DFT results

At the LDA (VWN) level, 2H-WS2 (P63/mmc) shows a mean electron mass of 0.52 m_e.
According to LDA, BCo2(101) surface (I4/mcm, #140) (7.9 Å thick layer) has a density of states within about 0.2 eV of the Fermi level of 1.256 states/eV per atom, a spin polarisation near the Fermi level of -58.10 % and a largest spin moment on one atom of 1.077 μB.
At the revPBE level, PtSi2Zr(010) surface (Pmc21, #26) (6.9 Å thick layer) shows a computed band gap of 0.00 eV.
According to r²SCAN, ordered Hf0.5Ti0.5O2(001) surface (P2/c, #13) (10.1 Å thick layer) has an ionization energy of 6.30 eV.
At the GGA-PBE level, MoNb(010) surface (Cmmm, #65) (4.5 Å thick layer) shows a density of states within about 0.2 eV of the Fermi level of 1.264 states/eV per atom.
At the LDA level, a two-dimensional (2D) nanosheet of S4SnV (C2/m, #12) (2L) shows a density of states within about 0.2 eV of the Fermi level of 0.447 states/eV per atom, a spin polarisation near the Fermi level of 46.32 % and a largest spin moment on one atom of 0.603 μB.
According to PET-MAD-S 1.6 (machine-learned potential), AsBrCd2 (P3m1, #156) has a volume of 31.2 Å³/atom.
At the r²SCAN level, ordered Si0.5Ge0.5(001) surface (C2/c, #15) (slab thickness 11.1 Å, H-passivated) shows an electron affinity of 3.61 eV.
According to PET-OMAD-S (machine-learned potential), AgCl3Cu2(100) surface (I-4m2, #119) (7.5 Å thick layer) has a surface energy of 0.03 J/m2.
At the GGA-PBE level, face-centered cubic Li(001) surface (12.9 Å thick layer) shows a surface energy of 0.48 J/m2.
At the PBE+D3(BJ) level, N substituting for S (next to 3 Mo) in TaMoS4 (P-6m2) (1 in 16) shows a lattice constant a of 3.215 Å, a lattice constant c of 12.00 Å, a mean distance from the doped site to its 3 nearest neighbours of 2.011 Å and a change in volume per atom of -0.849 %.
According to GGA-PBE, hexagonal GeSb2Te4(10-11) surface (11.2 Å thick layer) has a work function of 4.80 eV.
In the lab, NiGe (Pnma) shows a volume of 13.40 Å³/atom (diffraction). At the RPBE level, orthorhombic NiGe (Pnma) shows a volume of 14.2 Å³/atom.
According to GGA-PBEsol, Co2Mo3Si3 (Cmcm, #63) (remark: doubtful: it includes the strain energy of another functional's geometry) has an energy of formation of -0.43 eV/atom.
According to GGA-PBE, RuNi2Si6 (Immm) has an energy of formation of -0.38 eV/atom.
At the GGA-PBE level, ordered Ga0.25Sc0.5Al0.25N (Pm, #6) shows a density of 3.953 g/cm³, a mean distance to the nearest neighbour of 1.970 Å, a lattice constant a of 5.128 Å, a lattice constant b of 3.355 Å, a lattice constant c of 5.925 Å and a β of the conventional cell of 90.03 °.
According to PET-OMat-S+D3(BJ) (machine-learned potential), ordered W0.5Mo0.5Se2 (Pmma, #51) has a volume of 19.9 Å³/atom.
At the GGA-PBE level, a neutral Si vacancy (next to 1 Al and 3 Cd) in AlBaCdSi2 (P3m1, #156) (30-atom supercell, referenced to the pure elements) shows a defect formation energy of -0.11 eV.
According to GGA-PBE, ordered Si0.5Sn0.5(010) surface (Imm2, #44) (slab thickness 7.4 Å, H-passivated) has an ionization energy of 4.75 eV.
According to r²SCAN+D3(BJ), a two-dimensional (2D) nanosheet of BiFS2Sr (P4/nmm, #129) (1L nanosheet) has a cleavage energy of 0.58 J/m2.
According to vdW-DF, BaNbO6SrTi (Pmmm, #47) (remark: doubtful: it includes the strain energy of another functional's geometry) has an energy of formation of -3.29 eV/atom.
At the PET-OMat-S (machine-learned potential) level, ordered Sn0.5Ge0.5Te0.75Se0.25 (Cm, #8) shows a bulk modulus of 28 GPa.
Experimentally, bulk MgO (NaCl type, Fm-3m) has a band gap of 8.0 eV. According to HSEsol, rock-salt MgO(110) surface (11.9 Å thick layer) has a computed smallest direct gap of 3.541 eV.
According to PBE+D3(BJ), Ge2N2O(010) surface (Cmc21, #36) (5.8 Å thick layer) has an electron affinity of 4.99 eV.
Experimentally, SiO2 (phase not stated) has a mean surface energy of 0.287 J/m² (surface free energy in vacuo). At the GGA-PBE level, the (100) surface of stishovite (SiO2) (P42/mnm) (4.2 Å film) shows a surface energy of 0.93 J/m2.
At the GGA-PBEsol level, Fe2CoAl (P4/mmm) shows a net moment of 1.37 μB/atom.
According to LDA, zinc-blende BP(110) surface (F-43m, #216) (4.8 Å thick layer) has a work function of 5.99 eV.
According to LDA, ordered Hg0.5Zn0.5Se0.5Te0.5 (R3m, #160) has a volume of 27.4 Å³/atom.
At the HSE03 level, a sheet of InGaSe2 (remark: doubtful) shows an ionization energy of 5.61 eV.
According to GGA-PBEsol, ordered Zn0.5Cd0.5CO3 (R-3, #148) has a computed band gap of 3.24 eV.
At the r²SCAN level, In on the Si site (next to 4 Si) in ordered Si0.625Ge0.375 (P-43m, #215) (with 10% indium) shows a lattice constant a of 5.592 Å, a mean distance from the doped site to its 4 nearest neighbours of 2.509 Å and a change in volume per atom of 4.169 %.
At the GGA-PBE level, Fe on the Pd site (site 1 of 2) in Al2Li3Pd3 (Pmm2, #25) (on 1 of 12 sublattice sites) shows a density of states within about 0.4 eV of the Fermi level of 0.448 states/eV per atom, a spin polarisation near the Fermi level of -11.24 %, a net spin moment of the cell of 3.13 μB and a largest spin moment on one atom of 2.828 μB.